With DSH, we obtain for a mercury atom occupying a cadmium lattice site (Hg_Cd) in K₄CdCl₆ [R3̄c] (1 of 4 replaced) a calculated largest gap near E_F of 6.760 eV and a calculated HOMO-LUMO energy gap ΔE_HL of 6.760 eV. Calculations on an indium atom occupying an aluminum lattice site (In_Al) (site 3 of 4) in GaAl₄P₂As₃ [Cm] (1 of 12 replaced) with DD-RSH-CAM yield a calculated largest gap near E_F of 2.265 eV and a calculated HOMO-LUMO energy gap ΔE_HL of 2.265 eV. With DFT-PBEsol, we obtain for a carbon atom occupying a nitrogen lattice site (C_N) (site 2 of 2) in CdSiN₂ [Pna2₁] (1 of 16 replaced) a calculated largest gap near E_F of 1.091 eV and a calculated HOMO-LUMO energy gap ΔE_HL of 0.000 eV. With DFT-r2SCAN, we obtain for Ga₇PAs₅Sb [Cm] a calculated largest gap near E_F of 0.796 eV and a calculated HOMO-LUMO energy gap ΔE_HL of 0.796 eV. With DSH, we obtain for a strontium atom occupying a cadmium lattice site (Sr_Cd) in ilmenite-type CdSnO₃ (1 of 8 replaced) a calculated largest gap near E_F of 3.976 eV and a calculated HOMO-LUMO energy gap ΔE_HL of 3.976 eV. Experiment gives undoped CdSnO3 (ilmenite, R-3) a band gap of 3.07 eV. With optB86b-vdW, we obtain for a selenium atom occupying a chlorine lattice site (Se_Cl) (site 2 of 3) in α-TcCl₃ (1 of 18 replaced) a calculated largest gap near E_F of 0.274 eV and a calculated HOMO-LUMO energy gap ΔE_HL of 0.067 eV. With DFT-HSE06, we obtain for an oxygen atom occupying a nitrogen lattice site (O_N) (next to 5 In and 1 Sc) in ScInN₂ [Pmma] (1 of 16 replaced) a calculated largest gap near E_F of 1.917 eV and a calculated HOMO-LUMO energy gap ΔE_HL of 0.000 eV. With PBE0-1/3, we obtain for a bismuth atom occupying a carbon lattice site (Bi_C) in AgNCO [P2₁/m] (1 of 8 replaced) (remark: doubtful) a calculated largest gap near E_F of 3.501 eV. With DFT-r2SCAN, we obtain for an indium atom occupying a cadmium lattice site (In_Cd) (site 3 of 3) in Cd₅Se₃Te₂ [I4̄m2] (1 of 15 replaced) a calculated largest gap near E_F of 0.734 eV and a calculated HOMO-LUMO energy gap ΔE_HL of 0.000 eV. As measured, CdSe0.6Te0.4 (hexagonal, P63mc) has a band gap of 1.55 eV (film, optical absorption). Calculations on Mg₃HgSe₄ [P4̄3m] with DD-RSH-CAM yield a calculated largest gap near E_F of 2.864 eV and a calculated HOMO-LUMO energy gap ΔE_HL of 2.864 eV. With GW (G₀W₀@r²SCAN), we obtain for a neutral O vacancy in rock-salt ZnO [Fm-3m] (32-atom cell) a calculated largest gap near E_F of 2.435 eV and a calculated HOMO-LUMO energy gap ΔE_HL of 2.435 eV. Experimentally, undoped ZnO (wurtzite, P63mc) has a band gap of 3.2 eV. With DFT-HSE06, we obtain for Sc substituting for Ti in HfTiO4 [Pnc2] (1 in 4) a calculated largest gap near E_F of 4.198 eV, a calculated HOMO-LUMO energy gap ΔE_HL of 0.000 eV, a total magnetic moment per cell of 1 μ_B and a largest local magnetic moment (spin contribution) of 0.274 μ_B. Experiment gives HfTiO4 (orthorhombic, Pbcn) an optical gap of 3.42 eV (film, annealed, indirect allowed transition, XPS Hf:Ti 0.38:0.62, optical absorption).